HSE06 run on cadmium germanium phosphide chalcopyrite finished: theoretical least direct gap = 1.67 eV, theoretical band gap with spin-orbit coupling = 1.67 eV [measured: band gap 1.72 eV (chalcopyrite, 300 K, direct, undoped), band gap 1.72 eV]
r²SCAN+U run on NaNiCo₃O₈ (C2/m) finished: theoretical least direct gap = 1.68 eV
HSE06 run on CTAS (P321) finished: theoretical least direct gap = 6.52 eV, theoretical band gap with spin-orbit coupling = 6.39 eV, theoretical least direct gap with spin-orbit coupling = 6.48 eV
HSE06 run on Ca₂BiCrO₆ (Cmc2₁) finished: theoretical least direct gap = 2.47 eV, theoretical band gap with spin-orbit coupling = 2.47 eV
HSE06 run on BaHoAgSe₃ (Cmcm) (remark: 4f levels left out) finished: theoretical least direct gap = 2.34 eV
HSE06 run on C₄H₄N₆O₂ (P2₁/c) finished: theoretical least direct gap = 2.74 eV, theoretical band gap with spin-orbit coupling = 2.74 eV
HSE06 run on Al₂BiAs (I-42d) finished: theoretical least direct gap = 1.40 eV, theoretical band gap with spin-orbit coupling = 1.07 eV, theoretical least direct gap with spin-orbit coupling = 1.07 eV
HSE06 run on LiGdAuIn (F-43m) finished: theoretical least direct gap = 0.43 eV, theoretical band gap with spin-orbit coupling = 0.23 eV
HSE06 run on CdBeTe₂ (Pmc2₁) finished: theoretical least direct gap = 2.46 eV, theoretical band gap with spin-orbit coupling = 2.09 eV, theoretical least direct gap with spin-orbit coupling = 2.23 eV
GW (G₀W₀@r²SCAN) run on W₂MoSe₆ (P-6m2) finished: theoretical least direct gap = 1.76 eV, quasiparticle weight at valence top = 0.75, quasiparticle weight at conduction bottom = 0.76, theoretical band gap with spin-orbit coupling = 1.40 eV, theoretical least direct gap with spin-orbit coupling = 1.50 eV
HSE06 run on RbLiSnS₂ (C2/m) finished: theoretical least direct gap = 2.38 eV, theoretical band gap with spin-orbit coupling = 2.06 eV, theoretical least direct gap with spin-orbit coupling = 2.37 eV
r²SCAN+U run on Fe₂V₂O₇ (C2/m) finished: theoretical least direct gap = 0.87 eV
r²SCAN+U run on CuMgMn₄O₈ (P1) finished: theoretical least direct gap = 1.04 eV
HSE06 run on copper(II) chromate (C2/c) finished: theoretical least direct gap = 2.86 eV
HSE06 run on Ba₂CeBr₈ (C2/m) finished: theoretical least direct gap = 2.19 eV, theoretical band gap with spin-orbit coupling = 2.00 eV
HSE06 run on SrNpO₄ (C2/m) finished: theoretical least direct gap = 2.81 eV
HSE06 run on HgCdAsBr (Pmma) finished: theoretical least direct gap = 2.02 eV, theoretical band gap with spin-orbit coupling = 2.02 eV, theoretical least direct gap with spin-orbit coupling = 2.03 eV
HSE06 run on Na₃Ca₂RhO₆ (C2/m) finished: theoretical least direct gap = 1.80 eV
GW (G₀W₀@r²SCAN) run on magnesium heptaboride (Imma) finished: theoretical least direct gap = 2.58 eV, quasiparticle weight at valence top = 0.79, quasiparticle weight at conduction bottom = 0.81
HSE06 run on Mg₂InNbO₆ (R3) finished: theoretical least direct gap = 5.03 eV, theoretical band gap with spin-orbit coupling = 4.87 eV
r²SCAN+rVV10 run on NaLi₂SbCl₈ (P-1) finished: theoretical least direct gap = 1.66 eV, theoretical band gap with spin-orbit coupling = 1.60 eV
HSE06 run on NaCHN₄·H₂O (Pmma) finished: theoretical least direct gap = 6.08 eV, theoretical band gap with spin-orbit coupling = 6.08 eV
GW (G₀W₀@r²SCAN) run on SrAgSeF (P4/nmm) finished: theoretical least direct gap = 2.42 eV, quasiparticle weight at valence top = 0.78, quasiparticle weight at conduction bottom = 0.81, theoretical band gap with spin-orbit coupling = 2.34 eV, theoretical least direct gap with spin-orbit coupling = 2.34 eV
HSE06 run on Rb₂UAs₂S₆ (C2/m) finished: theoretical least direct gap = 1.96 eV, theoretical band gap with spin-orbit coupling = 1.59 eV, theoretical least direct gap with spin-orbit coupling = 1.72 eV